A neutral Hf-on-Zr antisite in ZrHfO$_{4}$ [P$\bar{4}$m2, no. 115] (48-site supercell) was studied in GGA-PBEsol, where its theoretical widest gap near the Fermi level equals 4.250 eV and its theoretical gap between filled and empty levels equals 4.250 eV.

A neutral O interstitial in Ca6HfO8 [Fm-3m] (30-atom cell) was studied in HSE06@PBE, where its theoretical widest gap near the Fermi level equals 5.622 eV and its theoretical gap between filled and empty levels equals 5.622 eV.

Within PBE0@PBE, a neutral Se-on-S antisite (site 4 of 4) in SnSSe [P3m1, no. 156] (36-site supercell) is found to have a theoretical widest gap near the Fermi level of 1.693 eV and a theoretical gap between filled and empty levels of 1.693 eV. As measured, SnSSe (alloy, P-3m1) has a band gap of 1.59 eV (nanostructure, diffuse reflectance).

Within r2SCAN meta-GGA, a neutral vacant Te site (site 1 of 4) in MoWTe$_{4}$ [P$\bar{1}$, no. 2] (24-site supercell) is found to have a theoretical widest gap near the Fermi level of 0.391 eV and a theoretical gap between filled and empty levels of 0.391 eV.

Within HSE06@PBE, InAlSb$_{2}$ [P3m1, no. 156] is found to have a theoretical widest gap near the Fermi level of 1.020 eV and a theoretical gap between filled and empty levels of 1.020 eV.

A neutral N-on-Ge antisite in GeSi$_{2}$N$_{4}$ [Cc, no. 9] (28-site supercell) was studied in HSE06@PBE (remark: doubtful), where its theoretical widest gap near the Fermi level equals 1.259 eV.

Ga substituting for Si in Zn2SiO4 [I-42d] (1 in 4) was studied in DFT-LDA, where its theoretical widest gap near the Fermi level equals 2.574 eV and its theoretical gap between filled and empty levels equals 0.000 eV. Experiment gives undoped Zn2SiO4 (willemite, R-3) a band gap of 5.4 eV.

Within HSE06@PBE, BaSrMgTeO$_{6}$ [F$\bar{4}$3m, no. 216] is found to have a theoretical widest gap near the Fermi level of 4.033 eV and a theoretical gap between filled and empty levels of 4.033 eV.

Within RPBE, a neutral vacant Ni site in ilmenite-type MnNiO$_{3}$ (40-site supercell) is found to have a theoretical widest gap near the Fermi level of 0.662 eV and a theoretical gap between filled and empty levels of 0.000 eV. As measured, MnNiO3 (rhombohedral, R-3) has a band gap of 2.2 eV (nanostructure, UV-visible absorption).

Zn at the In position in ScInSi$_{2}$O$_{7}$ [C2, no. 5] (1/4 substitution) was studied in GGA-PBE, where its theoretical widest gap near the Fermi level equals 3.725 eV and its theoretical gap between filled and empty levels equals 0.000 eV.

A neutral Cs vacancy in CsGaS2-mC16 [C2/c] (32-atom cell) was studied in r2SCAN+D3(BJ), where its theoretical widest gap near the Fermi level equals 3.605 eV and its theoretical gap between filled and empty levels equals 0.000 eV.

Within r2SCAN meta-GGA, a neutral Ga vacancy (6-fold site) in GaAlO3 [R3] (40-atom cell) is found to have a theoretical widest gap near the Fermi level of 4.421 eV and a theoretical gap between filled and empty levels of 0.000 eV. Experimentally, GaAlO3 (alloy, R-3c) has a band gap of 6.45 eV (film, XPS energy-loss onset).

Sr2ZrTiO6 [I4/m] was studied in PBEsol0, where its theoretical widest gap near the Fermi level equals 4.839 eV and its theoretical gap between filled and empty levels equals 4.839 eV.

Within HSE06 hybrid DFT, Cd substituting for Al in zinc-blende AlAs [F-43m] (1 in 27) is found to have a theoretical widest gap near the Fermi level of 1.987 eV, a theoretical gap between filled and empty levels of 0.000 eV and a largest spin moment on one atom of 0.072 μB. In the lab, undoped AlAs (cubic, F-43m) shows a band gap of 2.16 eV (indirect).

Within GGA-PBEsol, 2H-WSe2 [P63/mmc] is found to have a theoretical widest gap near the Fermi level of 0.822 eV and a theoretical gap between filled and empty levels of 0.822 eV. Measurements on it find a band gap of 1.2 eV (indirect).

Within r2SCAN meta-GGA, a neutral C vacancy (site 3 of 6) in C3Si2 [R3m] (40-atom cell) is found to have a theoretical widest gap near the Fermi level of 0.762 eV and a theoretical gap between filled and empty levels of 0.762 eV.

Within HSE06@PBE, As substituting for N (next to 4 Al) in GaAl2N3 [P3m1] (1 in 12) is found to have a theoretical widest gap near the Fermi level of 1.655 eV and a theoretical gap between filled and empty levels of 1.655 eV. Measurements on GaAl2N3 (alloy, P63mc) find a band gap of 4.87 eV (film, optical transmittance and reflectance).

B at the C position (next to 3 C and 1 Si) in SiC$_{7}$ [P$\bar{4}$3m, no. 215] (1/28 substitution) was studied in AM05, where its theoretical widest gap near the Fermi level equals 1.710 eV and its theoretical gap between filled and empty levels equals 0.000 eV.

Within r2SCAN0, a neutral O vacancy (next to 1 Zr) in Pb2ZrTiO6 [Pmm2] (30-atom cell) is found to have a theoretical widest gap near the Fermi level of 2.245 eV and a theoretical gap between filled and empty levels of 2.054 eV.

Within PBE0, a neutral O interstitial in LuTlSe2 [R-3m] (28-atom cell) is found to have a theoretical widest gap near the Fermi level of 1.668 eV and a theoretical gap between filled and empty levels of 1.668 eV.

Within HSE06+D3(BJ), CsAlO$_{2}$ [Fd$\bar{3}$m, no. 227] is found to have a theoretical widest gap near the Fermi level of 6.356 eV and a theoretical gap between filled and empty levels of 6.356 eV.

Ga$_{3}$Al$_{3}$P$_{2}$As$_{4}$ [Cm, no. 8] was studied in GGA-PBE, where its theoretical widest gap near the Fermi level equals 0.985 eV and its theoretical gap between filled and empty levels equals 0.985 eV.

Within rSCAN, Fe at the Ni position in NiO [R$\bar{3}$m, no. 166] (1/14 substitution) is found to have a theoretical widest gap near the Fermi level of 1.964 eV and a theoretical gap between filled and empty levels of 0.000 eV. Measurements on undoped NiO (R-3m) find a band gap of 4.0 eV (powder, O K-edge x-ray emission and absorption).

A neutral vacant Ti site in TiO$_{2}$ [Fd$\bar{3}$m, no. 227] (24-site supercell) was studied in r2SCANh, where its theoretical widest gap near the Fermi level equals 3.158 eV, its theoretical gap between filled and empty levels equals 0.000 eV, its net spin moment of the cell equals 4 μB and its largest spin moment on one atom equals 0.801 μB. Measurements on TiO2 (TiO2(B)) find a band gap of 3.0 eV (n-type).